Simulation summary

tetragonal B₂AsSb [P4̄m2]; PBEsol; lattice constant a: 3.535 Å; lattice constant c: 5.023 Å; density: 5.775 g/cm³; mean distance to the nearest neighbour: 2.141 Å; mean distance from As to its 4 nearest neighbours: 2.112 Å
rhombohedral Ga₄PAs₃ [R3m], Zn_Ga defect (site 1 of 4), -0.5% biaxial strain in the (0001) plane (cubic {111}), 1 in 16 substituted; PBE; lattice constant a: 4.001 Å; lattice constant c: 39.52 Å; mean distance from the doped site to its 4 nearest neighbours: 2.421 Å; change in volume per atom: 0.194 %
tetragonal hafnium silicon telluride [P4/nmm]; PBE; lattice constant a: 3.659 Å; lattice constant c: 10.33 Å; density: 8.021 g/cm³; mean distance to the nearest neighbour: 2.771 Å; shortest distance between two atoms: 2.588 Å [experiment: a = 3.67, c = 9.73 Å (diffraction), density 8.47 g/cm³ (calculated from lattice parameters)]
trigonal InGaAlN₃ [P3m1]; PBE; lattice constant a: 3.293 Å; lattice constant c: 8.146 Å
D022 VPd3 [I4/mmm]; PBEsol; lattice constant a: 3.819 Å; lattice constant c: 7.714 Å; density: 10.93 g/cm³; mean distance to the nearest neighbour: 2.700 Å; shortest distance between two atoms: 2.700 Å [experiment: a = 3.847, c = 7.753 Å (D022)]
lautite (CuAsS) [Pnma], Al substituting for As, 1 in 8; PBE; lattice constant a: 11.38 Å; lattice constant b: 3.879 Å; lattice constant c: 5.405 Å; mean distance from the doped site to its 4 nearest neighbours: 2.448 Å; change in volume per atom: -0.451 %
rhombohedral MgZn₄S₄Se [R3m]; r2SCAN; lattice constant a: 3.886 Å; lattice constant c: 47.68 Å; density: 3.938 g/cm³; mean distance to the nearest neighbour: 2.355 Å; shortest distance between two atoms: 2.327 Å
trigonal NbSi₃C₄ [P3m1], B_C defect (site 2 of 4), substituted fraction x = 1/16; r2SCAN; lattice constant a: 3.146 Å; lattice constant c: 10.66 Å; mean distance from the doped site to its 4 nearest neighbours: 2.072 Å; change in volume per atom: 0.570 %
rhombohedral InGa₃P₄ [R3m], S_P defect (site 1 of 4), S doping level: 25%; PBEsol; lattice constant a: 4.029 Å; lattice constant c: 37.23 Å; mean distance from the doped site to its 4 nearest neighbours: 2.388 Å; change in volume per atom: 2.060 %
hexagonal WVSe₄ [P6̄m2], Sc_W defect, substituted fraction x = 1/4; PBE+D3(BJ); lattice constant a: 3.335 Å; lattice constant c: 12.45 Å; mean distance from the doped site to its 6 nearest neighbours: 2.613 Å; change in volume per atom: 2.267 %
stannite Cu₂HgSiTe₄ [I4̄2m]; PBE; lattice constant a: 6.223 Å; lattice constant c: 11.94 Å [experiment: a = 6.092, c = 11.831 Å (tetragonal)]
hexagonal LaZn₅ [P6/mmm]; PBEsol; lattice constant a: 5.366 Å; lattice constant c: 4.191 Å; density: 7.400 g/cm³; mean distance to the nearest neighbour: 2.688 Å; mean distance from Zn to its 6 nearest neighbours: 2.621 Å [experiment: a = 5.427, c = 4.225 Å (CaCu5 type)]
orthorhombic NbMoSe₄ [Pmma]; rVV10; lattice constant a: 12.96 Å; lattice constant b: 3.432 Å; lattice constant c: 5.952 Å
In2Ga2SSe3 [P3m1]; PBE+D3(BJ); lattice constant a: 3.856 Å; lattice constant c: 16.27 Å
tellurium-I; PBE; lattice constant a: 4.496 Å; lattice constant c: 5.943 Å; density: 6.111 g/cm³; mean distance to the nearest neighbour: 2.884 Å; shortest distance between two atoms: 2.884 Å [experiment: a = 4.457, c = 5.926 Å (α (γSe type), 298 K), density 6.2 g/cm³ (trigonal, 298 K)]
Ti3Ta3Ru4Cu2 [P-3m1]; PBE; lattice constant a: 4.403 Å; lattice constant c: 10.86 Å; density: 11.09 g/cm³; mean distance to the nearest neighbour: 2.684 Å; shortest distance between two atoms: 2.666 Å
monoclinic Ti₂BC [P2₁/m]; PBEsol; lattice constant a: 4.469 Å; lattice constant b: 3.050 Å; lattice constant c: 6.172 Å; density: 4.781 g/cm³; mean distance to the nearest neighbour: 2.004 Å; β of the conventional cell: 101.8 °
NbP [I41md]; PBEsol; lattice constant a: 3.319 Å; lattice constant c: 11.28 Å [experiment: a = 3.334, c = 11.378 Å (β, NbAs type)]
Hf4Co7Ge6 [Im-3m], Zn substituting for Co (6-fold site), 1 in 14; PBEsol; lattice constant a: 7.788 Å; mean distance from the doped site to its 6 nearest neighbours: 2.559 Å; change in volume per atom: 1.960 %
hexagonal LuAl₃ [P6₃/mmc]; PBEsol; lattice constant a: 6.047 Å; lattice constant c: 4.586 Å; density: 5.853 g/cm³; mean distance to the nearest neighbour: 2.829 Å; shortest distance between two atoms: 2.782 Å
cubic cadmium oxide [Fm3̄m], F_O defect, substituted fraction x = 1/16; PBEsol; lattice constant a: 4.707 Å; mean distance from the doped site to its 6 nearest neighbours: 2.432 Å; change in volume per atom: 1.280 %
trigonal Sc₃Ga₂AlN₆ [P3m1], Cd_Ga defect (site 1 of 2), substituted fraction x = 1/6; PBE; lattice constant a: 3.384 Å; lattice constant c: 16.05 Å; mean distance from the doped site to its 4 nearest neighbours: 2.276 Å; change in volume per atom: 1.907 %
rhombohedral Au₄Ag [R3̄m]; PBE; lattice constant a: 2.918 Å; lattice constant c: 36.41 Å; density: 16.62 g/cm³; mean distance to the nearest neighbour: 2.918 Å; shortest distance between two atoms: 2.918 Å
2H-WSe2 [P63/mmc], under +4.5% of biaxial strain in the (0001) plane; PBE+D3(BJ); lattice constant a: 3.428 Å; lattice constant c: 12.58 Å [experiment: unstrained WSe2 (P63/mmc): a = 3.28 Å]
PbFCl-type SrFCl; r2SCAN; lattice constant a: 4.127 Å; lattice constant c: 6.981 Å [experiment: a = 4.126 Å (PbFCl type)]
hexagonal HfZrN₂ [P6̄m2], O_N defect, biaxial ε∥ = -1.2% on (0001), 25% O; PBEsol; lattice constant a: 3.104 Å; lattice constant c: 5.499 Å; mean distance from the doped site to its 6 nearest neighbours: 2.302 Å; change in volume per atom: 0.976 %
Zn2SeS [Pmn21]; PBEsol; lattice constant a: 3.879 Å; lattice constant b: 6.728 Å; lattice constant c: 6.368 Å; density: 4.831 g/cm³; mean distance to the nearest neighbour: 2.349 Å; mean distance from Zn to its 4 nearest neighbours: 2.382 Å
monoclinic MgCdZn₄O₆ [Cm]; PBEsol; lattice constant a: 17.06 Å; lattice constant b: 3.267 Å; lattice constant c: 5.687 Å
monoclinic Hg₃Bi₂S₂Cl₈ [C2/m]; r2SCAN+D3(BJ); lattice constant a: 13.03 Å; lattice constant b: 7.428 Å; lattice constant c: 9.296 Å; density: 5.677 g/cm³; mean distance to the nearest neighbour: 2.586 Å; β of the conventional cell: 117.2 ° [experiment: a = 12.938, b = 7.383, c = 9.261 Å (on the paper's own axes); Hg3Bi2S2Cl8 (monoclinic): density 5.744 g/cm³ (calculated from X-ray cell)]
Pb₃SiC₂, B_C defect (4-fold site) in a sheet, substituted fraction x = 1/8; PBEsol; lattice constant a: 3.333 Å; height between the outermost atoms: 9.415 Å; mean distance from the doped site to its 4 nearest neighbours: 2.356 Å; change in area per atom: -1.236 %
monoclinic Mg₂Zn₄S₃Te₃ [Cm]; r2SCAN; lattice constant a: 7.176 Å; lattice constant b: 12.43 Å; lattice constant c: 6.781 Å; density: 4.331 g/cm³; mean distance to the nearest neighbour: 2.448 Å; β of the conventional cell: 90.15 °
tetragonal YPbPSe [P4/mmm]; PBE; lattice constant a: 4.181 Å; lattice constant c: 5.955 Å; density: 6.479 g/cm³; mean distance to the nearest neighbour: 2.956 Å; shortest distance between two atoms: 2.956 Å